Calculated properties

We ran AM05 on a neutral Cd vacancy in Li4PdCdIn2 in R3m (32-atom cell, from the pure elements) and found that its formation energy is 1.06 eV.
We ran r²SCAN+D4 on an ultrathin sheet of In2TeSe in R3m (2 layers) and found that its calculated smallest direct gap is 1.224 eV.
We ran MACE-MPA-0+D3(BJ) (machine-learned potential) on Ba3Zr2TiO9 in P-3m1 and found that its shear modulus (Hill average) is 91.12 GPa, its Young's modulus (Hill average) is 229.2 GPa, its highest zone-centre vibration of the computed cell is 768.8 cm⁻¹, its Poisson's ratio (Hill average) is 0.258, its longitudinal speed of sound in a polycrystal is 6.785 km/s and its transverse speed of sound in a polycrystal is 3.877 km/s.
Experiment gives undoped AgBr (Fm-3m) a band gap of 2.68 eV. We ran GGA-PBEsol on a neutral Cu interstitial in rock-salt AgBr in Fm-3m (32-atom cell) and found that its calculated widest gap near the Fermi level is 0.303 eV and its calculated gap between filled and empty levels is 0.000 eV.
When a neutral Si vacancy in GeSiO4 in P21 (24-atom cell) is calculated with GGA-PBEsol, the net spin moment of the cell is 4 μB and the largest spin moment on one atom is 0.596 μB.
In the lab, CdS (P63mc) shows an electron affinity of 4.5 eV. When the wurtzite CdS(11-20) surface in P63mc (10.3 Å film) is calculated with PBE+D3, the electron affinity is 4.15 eV.
We ran r²SCAN on a neutral Ge vacancy (site 5 of 5) in Ge5SiN8 in Pm (28-atom cell) and found that its net spin moment of the cell is 4 μB and its largest spin moment on one atom is 0.744 μB.
We ran PW91 on the KNaI2(11-20) surface in R-3m (7.1 Å film) and found that its electron affinity is 1.53 eV.
We ran PET-OMat-S (machine-learned potential) on the In4AlP3As2(11-20) surface in R3m (6.2 Å film) and found that its surface energy is 0.55 J/m2.
When a (110) film of Cs2PtBr6 (about 8 Å thick (on the ordered crystal's own axes)) is calculated with GGA-PBE, the electron affinity is 4.69 eV.
We ran optB88-vdW on TiTaAlC in P-3m1 and found that its density of states within about 0.4 eV of the Fermi level is 0.315 states/eV per atom.
We ran MACE-MPA-0+D3(BJ) (machine-learned potential) on an ultrathin sheet of InSbSeTe2 in R3m (2 layers) and found that its cleavage energy is 0.49 J/m2.
In the lab, Ta2O5 (Amm2) shows a band gap of 4.0 eV (powder, diffuse reflectance). When Ta2O5 in Cmmm is calculated with PBE0@PBE, the calculated smallest direct gap is 5.205 eV.
We ran WC on TiCrC2 in R-3m and found that its density of states within about 0.4 eV of the Fermi level is 0.552 states/eV per atom.
When the (11-20) surface of RbLaO2 in R-3m (3.8 Å film) is calculated with PBE+D3, the ionization energy is 3.32 eV.
When InGaSc2O6 in Cm is calculated with SevenNet-0 (machine-learned potential), the bulk modulus is 126 GPa.